β-NiZn (Pm-3m): calculated and measured properties

### Lattice constant a
| source | value | notes |
|---|---|---|
| r²SCAN | 2.849 Å | calculated |
| GGA-PBEsol | 2.842 Å | calculated |
| GGA-PBE | 2.889 Å | calculated |
| lab | 2.91 Å | CsCl type |

### Volume
| source | value | notes |
|---|---|---|
| r²SCAN | 11.57 Å³/atom | calculated |
| HISS | 11.63 Å³/atom | calculated |
| WC | 11.51 Å³/atom | calculated |
| optB88-vdW | 12.13 Å³/atom | calculated |
| GGA-PBE | 12.06 Å³/atom | calculated |
| HSE | 11.8 Å³/atom | calculated |
| CHGNet 0.3.0 (machine-learned potential) | 12.06 Å³/atom | calculated |
| PET-MAD-S 1.6 (machine-learned potential) | 11.52 Å³/atom | calculated |
| DFT-LDA | 11.05 Å³/atom | calculated |
| LAK | 12.27 Å³/atom | calculated |
| GGA-PBEsol | 11.47 Å³/atom | calculated |
| SevenNet-l3i5 (machine-learned potential) | 12.03 Å³/atom | calculated |
| r²SCAN+rVV10 | 11.44 Å³/atom | calculated |
| RPBE | 12.3 Å³/atom | calculated |
| lab | 12.30 Å³/atom | diffraction |